Simulation summary

Mg4In3N (#164) by r2SCAN => calculated bandgap energy 0.00 eV
CaGaCl3 (R3c) by G0W0 with spin-orbit coupling => calculated bandgap energy 6.52 eV
Pb3GeS4 (P213) by HSE06 => calculated bandgap energy 1.81 eV
LuCuTe2 (#156) by HSE06 => calculated bandgap energy 1.21 eV
Ba4SbTe2F7 (#160) by HSE06+D3 => calculated bandgap energy 1.47 eV
Li2NiCrO4 (#65) by r2SCAN+U => calculated bandgap energy 0.54 eV
RaPb2P2 (#166) by r2SCAN => calculated bandgap energy 0.24 eV
Cu2Ge3As4 (I-4m2) by r2SCAN => calculated bandgap energy 0.00 eV
LiNbMoO6 (#4) by r2SCANh => calculated bandgap energy 3.49 eV
LaNi4Sn (#187) by PBEsol => calculated bandgap energy 0.00 eV
C2HN3 (#36) by HSE06 => calculated bandgap energy 6.10 eV
RbIO3 (R3m) by DD-r2SCANH with spin-orbit coupling => calculated bandgap energy 5.05 eV; vs experiment: band gap 4.0 eV (powder)
SbN2F7 (#8) by r2SCAN+D4 => calculated bandgap energy 5.18 eV
LiHF2 (I-4m2) by HSE06 => calculated bandgap energy 9.78 eV
ilmenite-type ZnGeO3 (R-3) by DD-r2SCANH with spin-orbit coupling => calculated bandgap energy 5.61 eV
Li5BiO5 (#2) by HSE06 => calculated bandgap energy 3.26 eV
Sr2FeRuO4 (#139) by HSE06 => calculated bandgap energy 1.31 eV
KYCdTe3 (#160) by DD-r2SCANH with spin-orbit coupling => calculated bandgap energy 2.14 eV
CaBePH (#156) by HSE06 => calculated bandgap energy 1.80 eV
MoSeS (P-3m1) by HSE06+D3 => calculated bandgap energy 1.01 eV; vs experiment: MoSeS (P3m1): optical gap 1.78 eV (film, 1 layer, 0 K, photoluminescence of the neutral exciton)
Na2MgSn5 (#122) by r2SCAN => calculated bandgap energy 0.60 eV
RaHgTeS (#36) by HSE06 => calculated bandgap energy 1.34 eV
Li2OsP2 (#127) by r2SCAN => calculated bandgap energy 0.00 eV
NaW3O9 (Pmmm) by r2SCAN+rVV10 => calculated bandgap energy 0.00 eV
NaCrSe2 (#166) by HSE06 => calculated bandgap energy 1.43 eV
PtHfO4 (#65) by HSE06 => calculated bandgap energy 2.21 eV
Sr(BH4)2 (strontium borohydride) (#148) by HSE06 => calculated bandgap energy 7.36 eV
Tl2HgGeSe4 (I-42m) by r2SCAN+rVV10 => calculated bandgap energy 0.88 eV; vs experiment: band gap 1.28 eV (tetragonal I-42m, 300 K, optical absorption)
Cs2BaHg2F4 (#12) by evGW0 => calculated bandgap energy 3.68 eV
Cd2SeBr2 (P-3m1) by HSE06+D3 => calculated bandgap energy 1.51 eV
ZnAs2 (I4122) by HSE06 => calculated bandgap energy 1.10 eV; vs experiment: ZnAs2 (P21/c): band gap 0.9 eV (298 K)
NaLiBeF4 (#62) by HSE06 => calculated bandgap energy 9.98 eV